Simulation summary

According to PET-OMat-S (machine-learned potential), AsGa$_4$PSb$_2$ [P1, no. 1] (+0.75% [100] uniaxial strain) has an average volume per atom of 26.1 A^3/atom. At the B3LYP level, S$_2$Se$_2$SnTi [P3m1, no. 156] (remark: doubtful: the step to a band edge, which was taken from another method's bands, may not hold here) shows a computed energy band gap of 1.16 eV. According to DFT (LDA), Mo$_2$S$_5$Se$_3$Sn$_2$ [Cm, no. 8] has an average volume per atom of 21.2 A^3/atom. According to PET-OMat-S (machine-learned potential), AsGaIn$_2$P$_2$ [Cm, no. 8] has a lowest zone-center optical phonon frequency (negative if imaginary) of 44.24 1/cm. At the PET-OMat-S (machine-learned potential) level, C$_2$Ge$_2$PbSi$_3$ [Pm, no. 6] shows a lowest zone-center optical phonon frequency (negative if imaginary) of 32.39 1/cm. At the DFT-PBE level, O$_4$SiSn [Cmmm, no. 65] (under biaxial strain of +3% in the (010) plane, other dimensions fixed) shows an E$_{strained}$ − E$_{unstrained}$ of 35.24 meV per atom and a direction-averaged in-plane stress σ$_{ip}$ (positive for tension) of 17.47 GPa. According to DFT-PBE, Ga$_4$NP$_3$ [Cm, no. 8] (+2.4% (010) biaxial strain) has an E$_{strained}$ − E$_{unstrained}$ of 11.87 meV per atom and a direction-averaged in-plane stress σ$_{ip}$ (positive for tension) of 4.256 GPa. In experiments on Li2CuO2 (Immm), the ordered moment is 0.92 μB (for Cu, very low temperature). At the PBE+D3(BJ) level, Li2CuO2 [Imm2] shows a DOS within ~0.4 eV of E$_F$ of 0.180 states/eV per atom, a DOS spin polarization near E$_F$ of -96.13 % and a largest local spin magnetic moment μ$_{spin}$ of 0.626 Bohr magnetons. At the DFT-PBE level, Cd$_2$LiRu [Fm$\bar{3}$m, no. 225] shows a density of 8.063 g/cm^3, an average nearest-neighbor distance of 2.813 Å, a unit cell dimension a of 6.497 Å and an average distance from the Cd site to its 8 nearest neighbors of 2.813 Å. At the PET-OMat-S (machine-learned potential) level, Fe4Se3F5 [Cmcm] (remark: not the ground state; doubtful: it relaxed to a cell whose proportions differ from the given one's by over 8%; without LO-TO splitting) shows an ω$_{max}$(Γ) of 417 1/cm. At the DFT-PBEsol level, HfO$_6$Pb$_2$Sn [Pmm2, no. 25] shows a unit cell dimension a of 4.097 Å, a unit cell dimension b of 8.146 Å, a unit cell dimension c of 4.155 Å, a density of 9.671 g/cm^3 and an average nearest-neighbor distance of 2.131 Å. At the DFT-PBEsol level, Cd$_2$Pd [I4/mcm, no. 140] (remark: without LO-TO splitting) shows an ω$_{max}$(Γ) of 217 1/cm. In experiments on Co2GaMn (Fm-3m), the ordered moment is 3 μB (L21, for Mn). At the DFT-PBE level, Heusler Co$_2$GaMn shows a DOS within ~0.2 eV of E$_F$ of 0.589 states/eV per atom, a mean Fermi speed of 1.936 10⁵ m/s, a DOS spin polarization near E$_F$ of 68.08 % and a largest local spin magnetic moment μ$_{spin}$ of 2.662 Bohr magnetons. According to PET-OMat-S (machine-learned potential), AuCoGe$_2$ [Pmn2$_1$, no. 31] (-1.5% [100] uniaxial strain) has an average volume per atom of 16.0 A^3/atom. According to DFT-PBE, a 2D sheet of MoSe$_2$Te$_2$V (fixed WMoSe$_2$Te$_2$ cell) has a DOS within ~0.2 eV of E$_F$ of 0.553 states/eV per atom, a DOS spin polarization near E$_F$ of -36.06 % and a largest local spin magnetic moment μ$_{spin}$ of 0.725 Bohr magnetons. According to revPBE, HgMgPb$_3$Te$_5$ [R3m, no. 160] (at a pressure of 2 GPa) has an average volume per atom of 31.9 A^3/atom. According to PET-OMat-S (machine-learned potential), NaO$_9$W$_3$ [P6/mmm, no. 191] (remark: without LO-TO splitting) has an ω$_{max}$(Γ) of 666 1/cm. At the DFT-PBEsol level, O$_2$Sn [P3$_1$21, no. 152] (-0.5% (10$\bar{1}$0) biaxial strain) shows an E$_{strained}$ − E$_{unstrained}$ of 0.037 meV per atom and a direction-averaged in-plane stress σ$_{ip}$ (positive for tension) of -0.066 GPa. At the DFT-PBE level, HfNi$_9$V$_2$ [R$\bar{3}$m, no. 166] shows a largest local spin magnetic moment μ$_{spin}$ of 0.460 Bohr magnetons. At the DFT (r2SCAN) level, 312 MAX phase C$_2$GeTi$_3$ (at a pressure of 1.5 GPa) shows an average volume per atom of 12.2 A^3/atom. According to r²SCAN+rVV10, HgMgSe$_2$ [P3m1, no. 156] (remark: doubtful: the gap is so narrow that the bands may be crossed or inverted) has a computed E$_g$ (direct) of 0.139 eV. In experiments on Br3CsPb (Pm-3m), a = 5.87 Å (diffraction). In experiments on Br3CsPb (orthorhombic, Pnma), the density is 4.87 g/cm³ (300 K). At the DFT-PBEsol level, cubic Br$_3$CsPb shows a unit cell dimension a of 5.863 Å, a density of 4.778 g/cm^3, an average nearest-neighbor distance of 3.174 Å, a shortest center-to-vertex distance in the Br coordination polyhedron of 2.931 Å and a d$_{max}$ from Br to its first coordination shell of 2.931 Å. At the DFT-PBEsol level, Al$_4$AsP$_3$ [Pm, no. 6] shows a bulk elastic modulus of 83 GPa. Experiment gives O3SrTi (cubic perovskite, Pm-3m) a highest zone-centre phonon of 546 cm⁻¹ (earlier experimental reports). According to DFT-PBEsol, O$_3$SrTi [R3m, no. 160] (remark: without LO-TO splitting) has an ω$_{max}$(Γ) of 544 1/cm.